1. SnGe2Si4 (P1): r2SCAN+rVV10 N(E) within ~0.4 eV of E_F 0.088 states/eV per atom
2. 9M-BaIrO₃: r2SCAN cell parameter a 10.03 Å, length of lattice vector b 5.758 Å, lattice constant c 15.15 Å, lattice parameter β (conventional cell) 104.1 deg; vs experiment: a = 10.018, b = 5.752, c = 15.187 Å (single crystal, 295 K, single-crystal XRD, on the paper's own axes)
3. MgInSiN₃ (Cc, #9), germanium substitutional on silicon, 1 out of 8: r2SCAN cell parameter a 9.911 Å, length of lattice vector b 5.725 Å, lattice constant c 5.143 Å, doped-site bond distance d_avg, averaged over the 4 nearest neighbours 1.854 Å, per-atom volume change ΔV/V_0 0.868 %
4. (101) Fe₅Co₄Pd surface (P4/m, #83), 10.4 Å thin film: r2SCAN mean nearest-neighbor separation 2.395 Å, slab thickness between the outermost nuclei 9.703 Å, minimum distance between any two atoms 2.289 Å
5. beta-Ga2O3 (C2/m), Hf substituting for Ga (6-fold site), 1 in 12: SOGGA11 (remark: doubtful: it includes the strain energy of another functional's geometry) substitution energy -3.16 eV
6. YScN2 (R-3m): HSE06 computed minimum direct energy gap 1.709 eV
7. Ti3V (Cmcm), (001) surface, 8.5 Å film: PBEsol E_surf 1.98 J m⁻²
8. (100) Mg₃Y₂Co₂ surface (Cmmm, #65), 9.3 Å thin film: PET-OMat-S (machine-learned potential) E_surf 1.07 J m⁻²
9. Ti3IrO (Cmcm), Mn substituting for Ir, 1 in 6: r2SCAN N(E) within ~0.4 eV of E_F 0.588 states/eV per atom
10. ordered WSe₁.₅Te₀.₅ (P3m1, #156), neutral selenium vacancy (site 3 of 6), simulation box of 36 atoms: GW (G0W0 from r2SCAN) (remark: doubtful) computed widest DOS gap near the Fermi level E_F 0.400 eV
11. Ga2AlSb3 (P63mc), (10-10) surface, 7.5 Å film: HISS+SOC computed electronic band gap 1.28 eV
12. Au2Ag6Sb (Immm), (010) surface, 17.4 Å film: HISS (remark: doubtful: it includes the strain energy of another functional's geometry) E_surf 0.87 J m⁻²
13. La5CS4 (I4/m): r2SCAN N(E) within ~0.2 eV of E_F 0.426 states/eV per atom
14. (11-20) Co₂Ag₂Cu surface (R3m, #160), 6.6 Å thin film: r2SCAN work function 4.24 eV
15. ordered Ga₀.₇₅Al₀.₂₅As (P-4m2, #115), sulfur substitutional on arsenic (next to 2 Al and 2 Ga), 1 out of 16: HSE06 (remark: doubtful: it includes the strain energy of another functional's geometry) substitution energy 0.73 eV
16. PtBi₂Se (R-3m, #166), neutral bismuth vacancy, simulation box of 28 atoms: HSE06 N(E) within ~0.4 eV of E_F 0.405 states/eV per atom
17. Cs₂MoOBr₅ (I4mm, #107): r2SCAN+D3(BJ) harmonic mean of the directional hole effective masses 2.598 m0, largest atomic spin magnetic moment 0.461 μ_B
18. Fe₃In₂Si₃ (P-1, #2): r2SCAN formation energy 0.10 eV per atom
19. (100) CdHg₄Se₃Te₂ surface (Imm2, #44), 6.7 Å thin film: r2SCAN electron affinity 4.49 eV
20. (10-11) Co₂NiCu₂ surface (R-3m, #166), 6.4 Å thin film: r2SCAN mean nearest-neighbor separation 2.415 Å, slab thickness between the outermost nuclei 5.679 Å, minimum distance between any two atoms 2.365 Å
21. (10-11) Ag₃Cu₂ surface (R-3m, #166), 12.0 Å thin film: PBEsol E_surf 1.20 J m⁻²
22. RbMg₄P₂As (P4/mmm, #123), neutral rubidium vacancy, 32-site supercell, all Δμ = 0 relative to the elemental phases: r2SCAN defect formation energy 3.30 eV
23. Ga4PAs2Sb (P-42m), neutral O interstitial, 32-atom cell, from the pure elements: HSE06 defect formation energy -1.59 eV
24. Ba3Sb2P (P-62m), neutral P vacancy, 36-atom cell: PBEsol (remark: doubtful: the moment doesn't fit the electron count, so bands are partly filled on this k-mesh) net magnetic moment of the simulation cell (spin only) 0.744 μ_B, largest atomic spin magnetic moment 0.024 μ_B